Calculated properties

tetragonal K3Cl2Br (I4/mmm, No. 139) | GGA-PBE (remark: without LO-TO splitting) | highest-frequency Γ mode without LO–TO splitting: 136 cm⁻¹
VSi (Cmmm), on the lattice of TiSi | GGA-PBE (remark: without LO-TO splitting) | highest-frequency Γ mode without LO–TO splitting: 323 cm⁻¹
tetragonal ordered Ge0.25Si0.75 (P-4m2, No. 115), +3.6% biaxial strain in the (100) plane | GFN1-xTB (tight binding) (remark: without LO-TO splitting) | highest-frequency Γ mode without LO–TO splitting: 407 cm⁻¹ [measured: Ge0.25Si0.75 (diamond-type random alloy, Fd-3m): highest zone-centre phonon = 502 cm⁻¹ (film, 300 K, Raman scattering)]
cubic Ti2NbPt (Fm-3m, No. 225) | r²SCAN (remark: without LO-TO splitting) | highest-frequency Γ mode without LO–TO splitting: 245 cm⁻¹
In3AsSb2 (I-4m2) | GGA-PBEsol (remark: without LO-TO splitting) | highest-frequency Γ mode without LO–TO splitting: 194 cm⁻¹
rhombohedral ordered Ga0.875Al0.125P0.25As0.75 (R3, No. 146) | PET-OMat-S+D3(BJ) (machine-learned potential) (remark: without LO-TO splitting) | highest-frequency Γ mode without LO–TO splitting: 403 cm⁻¹
BiBr (C2/m) | PET-OMAD-S+D3(BJ) (machine-learned potential) (remark: without LO-TO splitting) | highest-frequency Γ mode without LO–TO splitting: 154 cm⁻¹
hcp Ir (P6_3/mmc, No. 194), at 5 GPa | PET-OMat-S (machine-learned potential) (remark: without LO-TO splitting) | highest-frequency Γ mode without LO–TO splitting: 207 cm⁻¹
TiSSe, sheet | GGA-PBEsol (remark: without LO-TO splitting) | highest-frequency Γ mode without LO–TO splitting: 371 cm⁻¹
CoCl2, sheet | GGA-PBE (remark: without LO-TO splitting) | highest-frequency Γ mode without LO–TO splitting: 244 cm⁻¹
Co5Ag2Cu (P3m1) | MACE-MPA-0 (machine-learned potential) (remark: without LO-TO splitting) | highest-frequency Γ mode without LO–TO splitting: 228 cm⁻¹
Li6PBi (P-6m2) | PBE+D3(BJ) (remark: without LO-TO splitting) | highest-frequency Γ mode without LO–TO splitting: 510 cm⁻¹